DFT results

HSE06 hybrid DFT gives neutral antisite Zn on the Rh sublattice (Zn_Rh) in HfRh₂Zn in P4/mmm (simulation box of 32 atoms) an electronic density of states near the Fermi level (within about 0.4 eV) of 0.297 states/eV per atom.

DFT (PBEsol) gives a (110) slab of MnNi₃Ga (thickness ≈ 8 Å, indices referred to the ordered cell, Pt substituted for the outermost Ni) (remark: doubtful: the cells may differ in a second way, such as a distortion that only some of them made, so their differences needn't come from the stated change) a work function φ of 4.6 eV.

r2SCAN meta-GGA predicts that the (100) face of FeSb₂O₆ in P4₂/mnm (t_film = 4.7 Å) (remark: doubtful: the result may have an error that comes from the set-up or the analysis) has a largest atomic spin magnetic moment of 3.741 μ_B.

PET-MAD-S 1.6 (machine-learned potential) predicts that the (001) face of Ti₈Nb in I4/mmm (t_film = 4.0 Å) has a γ_surf of 1.7 J/m2.

r2SCAN+D3(BJ) predicts that TiCl₃ in C2/c has a V/N of 23 Å^3/atom. In the lab, it shows a volume of 23.45 Å³/atom (diffraction).

r2SCAN meta-GGA gives SrGa₂Si₂ in P-3m1 a ΔE_f of -0.3 eV per atom.

HSE06+D3(BJ) predicts that a sheet of Ti2Sn3Se10 in C2/m (2 layers) has a calculated E_gap of 0.0 eV.

r2SCAN meta-GGA gives Rb₃LuP₂O₈ in P-3m1 a lattice parameter a of 5.644 Å and a cell length c of 8.080 Å.

DSH predicts that a neutral O interstitial in In7AlP8 in Fmm2 (32-atom cell) has a calculated largest gap near E_F of 1.833 eV and a calculated highest occupied to lowest unoccupied eigenvalue gap of 1.833 eV.

rVV10 gives Ru replacing Pb (Ru_Pb) in α-PbO (1 of 16 replaced) (remark: doubtful: the cell isn't fully relaxed) a calculated largest gap near E_F of 0.404 eV and a calculated highest occupied to lowest unoccupied eigenvalue gap of 0.000 eV. Experimentally, undoped PbO (tetragonal alpha-PbO, P4/nmm) has a band gap of 1.9 eV (optical measurement).

HSE12s gives the (10-10) surface of YSc2Al6 in P6/mmm (20.1 Å film) a work function φ of 4.4 eV.

vdW-DF2 gives gamma′-Ni3Al in Pm-3m (remark: doubtful: it includes the strain energy of another functional's geometry) a ΔE_f of -0.4 eV per atom. In experiments on it, the formation enthalpy is -150.8 kJ/mol (298 K).

HSE06+D3(BJ) predicts that a two-dimensional structure of ZrVSnSe₆ in Cm (1 monolayer) has an electronic density of states near the Fermi level (within about 0.2 eV) of 0.196 states/eV per atom and a largest atomic spin magnetic moment of 1.714 μ_B.

r2SCAN meta-GGA gives a neutral Sn vacancy in Cd3Sn3WO12 in R3 (38-atom cell) an avg. 1NN radial relaxation around the defect (+ outward, − inward) of 0.237 Å and a largest atomic shift in the host crystal of 0.539 Å.

r2SCAN meta-GGA predicts that B replacing C (B_C) in Ti₃AuC in Pm-3m (1 of 8 replaced) has a substitution energy E_sub of 1.5 eV.

DFT (PBEsol) gives Na2MgZrSe4 in P2/m (remark: doubtful) a relative permittivity ε_r (electronic contribution, averaged over directions) of 8.540 and a directionally averaged long-wavelength refractive index of 2.922.

DFT (PBEsol) predicts that the (110) face of Fe₄Co₃PtNi₂ in P4mm (t_film = 4.0 Å) has an electronic density of states near the Fermi level (within about 0.2 eV) of 0.841 states/eV per atom, a degree of spin polarisation around E_F of -52.23 % and a largest atomic spin magnetic moment of 2.895 μ_B.

DFT (PBEsol) gives the (010) face of ScTa₂Ru in Immm (t_film = 6.7 Å) an electronic density of states near the Fermi level (within about 0.2 eV) of 1.053 states/eV per atom.

DFT (PBEsol) predicts that the (110) face of rock-salt PbTe in Fm-3m (t_film = 9.1 Å) has a calculated lowest direct band-gap energy E_dir of 0.891 eV. When bulk PbTe (rocksalt, Fm-3m) is measured, the smallest direct gap is 0.32 eV (300 K, direct).

DFT (PBEsol) gives TaMo₃W₄B₄ in Amm2 a ΔE_f of -0.4 eV per atom.

r2SCAN+rVV10 gives the (11-20) face of CuSe₂ in P6₃/mmc (t_film = 9.5 Å) an electronic density of states near the Fermi level (within about 0.2 eV) of 0.556 states/eV per atom.

MACE-MPA-0 (machine-learned potential) gives ScPtSn in P6₃mc a wavenumber of the lowest-lying optical phonon at the Brillouin zone centre (negative if imaginary) of 61.74 cm-1.

HSE06 hybrid DFT gives Se substituting for O in Sr4IrO6 in R-3c (1 in 24) (remark: doubtful: it includes the strain energy of another functional's geometry) a substitution energy E_sub of 2.9 eV.

SevenNet-0 (machine-learned potential) predicts that neutral antisite Y on the Ca sublattice (Y_Ca) in CaY₂SnN in P4/mmm (30-atom supercell, elemental reference states) has a defect formation energy of -0.4 eV.

optB88-vdW gives GaAl₂N₂As in P1 an electronic density of states near the Fermi level (within about 0.4 eV) of 0.064 states/eV per atom.

mBEEF gives In2Ga3P4As in Imm2 a calculated largest gap near E_F of 1.367 eV and a calculated highest occupied to lowest unoccupied eigenvalue gap of 1.367 eV.

r2SCAN meta-GGA predicts that the (010) face of Y₂PtGa₂ in C2/m (t_film = 8.5 Å) has an average nearest-neighbor distance ⟨d_NN⟩ of 2.685 Å.

HSE06 hybrid DFT gives the (101) surface of Zr4AlAs in P4/mcc (8.4 Å film) (remark: doubtful: it includes the strain energy of another functional's geometry) a γ_surf of 1.9 J/m2.

DFT (PBEsol) gives the (110) face of Sr₂OTe in Cmcm (t_film = 16.2 Å) a calculated E_gap of 1.7 eV.

HSE06 hybrid DFT predicts that Ba substituting for Mg in MgO2 in Pa-3 (1 in 16) has a substitution energy E_sub of 1.9 eV.

WC gives the (010) face of Ag₃Zn₂F₈ in C2/m (t_film = 9.6 Å) an electronic density of states near the Fermi level (within about 0.2 eV) of 0.365 states/eV per atom.

SCAN+rVV10 gives the (100) face of Rb₂KTcO₄ in I-4 (t_film = 6.3 Å) an electron affinity (EA) of 1.9 eV.